First-principles data

Experimentally, unstrained Fe3Sn (P63/mmc) has an ordered moment of 2.2 μB (for Fe, saturation magnetisation). Within BLYP, Fe3Sn (space group No. 194) (+1% biaxial strain in the (10-10) plane) is found to have a density of states within about 0.2 eV of the Fermi level of 0.642 states/eV per atom, a spin polarisation near the Fermi level of -10.58 % and a largest spin moment on one atom of 2.209 μB. PbBiPO6 (space group P312) was studied in LDA, where its elastic Debye temperature equals 333.9 K.